Computed values

Calculations on Ti2Fe4SnC [No. 123] (P = 2.5 GPa) with SevenNet-l3i5 (machine-learned potential) (remark: doubtful: it relaxed to a cell whose proportions differ from the given one's by over 8%; without LO-TO splitting) yield a highest Γ-point phonon frequency of 302 cm^-1. Calculations on Sr2CrAl3O8 [No. 4] with PBE+U yield a V/N of 14 Å3/atom. Calculations on TiCr2Ge6 [No. 21] (under biaxial strain of -3% in the (001) plane) with PET-OMat-S (machine-learned potential) yield an E(ε) − E(0) of 18.95 meV/atom and a mean in-plane stress σ∥ (positive = tensile) of -7.403 GPa. Calculations on Mg4ZrSiO8 [C2/m] with MACE-MPA-0 (machine-learned potential) yield a K0 of 143 GPa. Calculations on cubic tungstic oxide (-0.8% axial strain in the [001] direction) with PBEsol yield an E(ε) − E(0) of 1.978 meV/atom and an applied uniaxial stress (σ > 0 for tension) of -5.388 GPa. With LAK, we obtain for Lu6AuIn [Pm-3] a density of states within about 0.2 eV of the Fermi energy of 0.827 states/eV per atom. With LDA, we obtain for ZrNb3C4 [No. 166] a V/N of 11 Å3/atom. With LDA, we obtain for TaSiC2 [No. 156] (in the unit cell of VSiC2) a density of states within about 0.2 eV of the Fermi energy of 0.277 states/eV per atom. With r²SCAN, we obtain for NiGa4 [No. 139] a theoretical electronic band gap of 0.0 eV. With mBJ, we obtain for aluminium oxide [No. 148] a hole effective mass mh* harmonically averaged over directions of 2.474 m₀. With LDA, we obtain for Mg2Zn4SSe5 [No. 156] an enthalpy of formation of -0.8 eV/atom. Calculations on NbMoIrAg [No. 25] with rSCAN (remark: doubtful: it includes the strain energy of another functional's geometry) yield an enthalpy of formation of 0.1 eV/atom. With LDA, we obtain for Cd2SeTe [No. 156] (remark: doubtful: the gap is so narrow that the bands may be crossed or inverted) a theoretical electronic band gap of 0.1 eV. Calculations on SbVS4 [P-6m2] with LDA yield a density of states within about 0.2 eV of the Fermi energy of 0.716 states/eV per atom, an electron spin polarization in an energy window around EF of -17.15 % and a maximum local spin moment of 0.350 μB. With PBEsol, we obtain for Ti4AlC2Sb [P-6m2] a unit cell dimension a of 3.118 Å, a c of 13.41 Å, a mass density of 5.357 g/cm³ and a mean distance to the closest neighbouring atom of 2.305 Å. Calculations on Li2TaNbO6 [No. 83] with PBEsol yield a theoretical lowest direct band-gap energy E_dir of 2.354 eV. With PET-MAD-S 1.6 (machine-learned potential), we obtain for aluminum nitride [No. 225] an enthalpy of formation of -1.5 eV/atom. When AlN (P63mc) is measured, the formation enthalpy is -318 kJ/mol (298 K, Kubaschewski thermochemical tables). With r²SCAN, we obtain for K2AgFeF6 [No. 225] (remark: not the ground state) a maximum local spin moment of 4.234 μB. Calculations on HfWO5 [No. 25] with PBE yield a mass density of 7.260 g/cm³, a mean distance to the closest neighbouring atom of 1.898 Å, a unit cell dimension a of 3.872 Å, a length of lattice vector b of 13.35 Å, a c of 3.916 Å and a mean Hf-site bond distance (CN = 2) of 1.962 Å. With r²SCAN+D3(BJ), we obtain for WHfS2Se2 [No. 156] a mass density of 7.641 g/cm³, a mean distance to the closest neighbouring atom of 2.518 Å, a unit cell dimension a of 3.404 Å, a c of 12.66 Å and a mean Hf-site bond distance (CN = 6) of 2.568 Å. Calculations on CoFe [No. 187] with PBE (remark: doubtful) yield a unit cell dimension a of 2.455 Å, a c of 3.916 Å, a mass density of 9.322 g/cm³ and a mean distance to the closest neighbouring atom of 2.417 Å. In experiments on CoFe (phase not stated), the density is 8031 kg/m³. Calculations on MnCoNi2 [No. 47] with PBE yield a density of states within about 0.2 eV of the Fermi energy of 0.918 states/eV per atom, an average Fermi velocity of 2.674 10⁵ m/s, an electron spin polarization in an energy window around EF of -24.52 % and a maximum local spin moment of 3.190 μB. Calculations on CoPd3Cu2Sn6 [No. 164] with PBEsol yield a mass density of 9.024 g/cm³, a mean distance to the closest neighbouring atom of 2.614 Å, a unit cell dimension a of 4.048 Å, a c of 15.79 Å and a mean Pd-site bond distance (CN = 8) of 2.719 Å. With MACE-MPA-0 (machine-learned potential), we obtain for luzonite-type InGa3As4 a shear modulus (VRH average) of 25.34 GPa, a VRH-averaged elastic modulus E of 66.13 GPa, an elastic stiffness constant C11 of 73.79 GPa, an elastic stiffness constant C12 of 47.82 GPa, an elastic stiffness constant C44 of 39.56 GPa and a VRH Poisson's ratio of 0.305.